| compound | symmetry | system | method | remark | result | observed |
|---|---|---|---|---|---|---|
| C1 Ca2 Co2 Ge2 | C2/m | - | DFT-r2SCAN | - | lowest optical phonon at the zone centre (negative if imaginary) 120.4 cm⁻¹ | - |
| Cl6 Lu1 Rb3 | R-3 | - | r2SCAN+D3(BJ)-ATM | - | lowest optical phonon at the zone centre (negative if imaginary) 46.13 cm⁻¹; mean electronic relative permittivity 2.410; long-wavelength refractive index (mean over directions) 1.552; birefringence (extraordinary less ordinary index) 0.003 | - |
| MgZn3S4 | P-43m | on the lattice of Zn3CdS4 | DFT-r2SCAN | doubtful: two programs disagree under PBEsol | lowest optical phonon at the zone centre (negative if imaginary) 93.42 cm⁻¹ | - |
| D022 TaAl3 | I4/mmm | +1% biaxial strain in the (001) plane | DFT-HSE06 | - | lowest optical phonon at the zone centre (negative if imaginary) 163.2 cm⁻¹ | - |
| Mo4 Nb3 Ti2 | P-3m1 | - | MACE-MPA-0 (machine-learned potential) | - | lowest optical phonon at the zone centre (negative if imaginary) 116.8 cm⁻¹ | - |
| alpha-PbO2-type GeO2 | Pbcn | -1.5% biaxial strain in the (001) plane | DFT-PBEsol | - | lowest optical phonon at the zone centre (negative if imaginary) 195.0 cm⁻¹; mean electronic relative permittivity 4.502; long-wavelength refractive index (mean over directions) 2.122 | unstrained GeO2 (P42/mnm): electronic permittivity 4.4 (along c); unstrained GeO2 (quartz, P3121): refractive index 1.735 |
| CSi7 | Pmm2 | - | DFT-PBEsol | - | lowest optical phonon at the zone centre (negative if imaginary) 122.4 cm⁻¹ | - |
| Fe1 In1 Rh2 | P4/mmm | external pressure of 12 GPa | DFT-HSE06 | - | lowest optical phonon at the zone centre (negative if imaginary) 149.5 cm⁻¹ | - |
| elemental sulfur (S) | P3_221 | [0001] axis strained uniaxially by +0.75% | PET-OMat-S+D3(BJ) (machine-learned potential) | - | lowest optical phonon at the zone centre (negative if imaginary) 35.96 cm⁻¹ | - |
| La3 Lu1 O6 | P3m1 | [0001] axis strained uniaxially by +3.6% | r2SCAN+D3(BJ) | - | lowest optical phonon at the zone centre (negative if imaginary) 53.84 cm⁻¹; mean electronic relative permittivity 4.385; long-wavelength refractive index (mean over directions) 2.094; birefringence (extraordinary less ordinary index) -0.050 | - |
| Fe1 K1 Lu2 O6 | R-3 | - | DFT-r2SCAN | - | lowest optical phonon at the zone centre (negative if imaginary) 74.67 cm⁻¹ | - |
| Hf1 Li1 N1 O1 | P-6m2 | - | DFT (LDA) | - | lowest optical phonon at the zone centre (negative if imaginary) 253.7 cm⁻¹ | - |
| CsRbScInO4 | P2/m | - | SevenNet-0 (machine-learned potential) | - | lowest optical phonon at the zone centre (negative if imaginary) 48.04 cm⁻¹ | - |
| Pb5 Sn1 Te6 | C2/m | +0.75% equibiaxial strain in (100) | DFT-HSE06 | - | lowest optical phonon at the zone centre (negative if imaginary) -27.90 cm⁻¹ | - |
| Al1 Cu2 Pt1 | F-43m | - | DFT-r2SCAN | - | lowest optical phonon at the zone centre (negative if imaginary) 131.5 cm⁻¹ | - |
| Au1 C2 Ga1 Ti4 | P-6m2 | - | DFT-PBEsol | - | lowest optical phonon at the zone centre (negative if imaginary) 56.52 cm⁻¹; resistivity from phonons at 300 K (in the basal plane) 34.63 μΩ cm; resistivity from phonons at 300 K (along c) 80.23 μΩ cm; electron-phonon coupling constant λ 0.701; electrons' mean free path at 300 K 4.226 nm | - |
| Co2 Ru1 Si2 | I4/mmm | -1% equibiaxial strain in (001) | DFT-PBEsol | - | lowest optical phonon at the zone centre (negative if imaginary) 46.78 cm⁻¹ | - |
| Al5AsSb4 | R3m | +1.5% shear strain between [0001] and [11-20] | DFT-HSE06 | - | lowest optical phonon at the zone centre (negative if imaginary) 40.70 cm⁻¹ | - |
| Bi1 Cl2 Sb1 Te2 | Pm | - | HSE06+D3 | - | lowest optical phonon at the zone centre (negative if imaginary) 47.29 cm⁻¹ | - |
| As1 In3 Sb2 | I-4m2 | - | DFT-r2SCAN | - | lowest optical phonon at the zone centre (negative if imaginary) 40.35 cm⁻¹; mean lattice thermal conductivity at 300 K 11.31 W/(m K); lattice thermal conductivity across the c axis at 300 K 11.96 W/(m K); lattice thermal conductivity along the c axis at 300 K 10.01 W/(m K); mean lattice thermal conductivity at 300 K with a single isotope of each element 11.36 W/(m K) | - |
| Ag1 Li1 Rh4 | Pmmm | shear strain of +1.2% between the [010] and [001] directions | MACE-MPA-0 (machine-learned potential) | - | lowest optical phonon at the zone centre (negative if imaginary) 63.48 cm⁻¹ | - |
| Al2Pd3Zn | P4/mmm | - | DFT-r2SCAN | - | lowest optical phonon at the zone centre (negative if imaginary) 90.63 cm⁻¹ | - |
| Ga4 Ir2 Sc1 | R-3m | - | DFT-PBEsol | - | lowest optical phonon at the zone centre (negative if imaginary) 70.76 cm⁻¹; resistivity from phonons at 300 K (in the basal plane) 18.03 μΩ cm; resistivity from phonons at 300 K (along c) 45.33 μΩ cm; electron-phonon coupling constant λ 0.621; electrons' mean free path at 300 K 5.175 nm | - |
| O1 Pt1 Sn1 | P3m1 | - | r2SCAN+rVV10 | - | lowest optical phonon at the zone centre (negative if imaginary) 120.2 cm⁻¹ | - |